Calculated properties

## Cd5S4Te (space group I-4m2)
r²SCAN results
remark: without LO-TO splitting
maximum zone-center phonon frequency (no LO-TO splitting): 276 cm-1

## CaH4Se2Br2 (space group C2/m)
MACE-MPA-0+D3(BJ) (machine-learned potential) results
remark: without LO-TO splitting
maximum zone-center phonon frequency (no LO-TO splitting): 2219 cm-1

## orthorhombic Ca$_{2}$Pd$_{2}$In (space group Immm, No. 71)
PET-OMAD-S (machine-learned potential) results
remark: without LO-TO splitting
maximum zone-center phonon frequency (no LO-TO splitting): 199 cm-1

## orthorhombic V$_{2}$Co$_{3}$Ni (space group Cmmm, No. 65), at 5 GPa
r²SCAN results
remark: without LO-TO splitting
maximum zone-center phonon frequency (no LO-TO splitting): 323 cm-1

## rhombohedral ordered Ba$_{0.8}$Ca$_{0.2}$Te (space group R$\bar{3}$m, No. 166)
r²SCAN results
remark: without LO-TO splitting
maximum zone-center phonon frequency (no LO-TO splitting): 185 cm-1

## hexagonal Hf$_{2}$GeN (space group P6$_{3}$/mmc, No. 194)
SevenNet-0 (machine-learned potential) results
remark: without LO-TO splitting
maximum zone-center phonon frequency (no LO-TO splitting): 410 cm-1

## cubic TiOsAl$_{2}$ (space group F$\bar{4}$3m, No. 216)
SevenNet-l3i5 (machine-learned potential) results
remark: without LO-TO splitting
maximum zone-center phonon frequency (no LO-TO splitting): 360 cm-1

## orthorhombic ordered Ba$_{0.5}$Sr$_{0.5}$HfO$_{3}$ (space group Imm2, No. 44)
MACE-MPA-0 (machine-learned potential) results
remark: without LO-TO splitting
maximum zone-center phonon frequency (no LO-TO splitting): 768 cm-1

## cubic ZrNH (space group F$\bar{4}$3m, No. 216)
PBEsol+U results
remark: without LO-TO splitting
maximum zone-center phonon frequency (no LO-TO splitting): 1140 cm-1

## cubic V$_{3}$PdN (space group Pm$\bar{3}$m, No. 221)
PET-MAD-S 1.6 (machine-learned potential) results
remark: without LO-TO splitting
maximum zone-center phonon frequency (no LO-TO splitting): 743 cm-1

## cubic La$_{2}$AgCu (space group Fm$\bar{3}$m, No. 225)
HSE06 results
remark: without LO-TO splitting
maximum zone-center phonon frequency (no LO-TO splitting): 103 cm-1

## zinc-blende BeSe (space group F-43m), at 10 GPa
PBEsol results
remark: without LO-TO splitting
maximum zone-center phonon frequency (no LO-TO splitting): 586 cm-1
lab value: BeSe (F-43m): highest zone-centre phonon 501 cm⁻¹ (film, Raman scattering)

## cubic HfNb$_{2}$O$_{7}$ (space group Pa$\bar{3}$, No. 205), on the lattice of HfV2O7
r²SCAN results
remark: without LO-TO splitting
maximum zone-center phonon frequency (no LO-TO splitting): 1012 cm-1

## rhombohedral Cu$_{3}$VSe$_{3}$Te (space group R3m, No. 160), on the lattice of Cu3VS3Te
PET-OMAD-S (machine-learned potential) results
remark: without LO-TO splitting
maximum zone-center phonon frequency (no LO-TO splitting): 341 cm-1

## trigonal HfTiVN$_{3}$ (space group P3m1, No. 156), +0.8% biaxial strain in the (0001) plane
PBEsol results
remark: without LO-TO splitting
maximum zone-center phonon frequency (no LO-TO splitting): 584 cm-1

## zinc-blende InSb (space group F-43m), +2.4% uniaxial strain along [110]
LDA results
remark: without LO-TO splitting
maximum zone-center phonon frequency (no LO-TO splitting): 178 cm-1
lab value: unstrained InSb (zincblende, F-43m): highest zone-centre phonon 179.6 cm⁻¹ (300 K, polarized micro-Raman)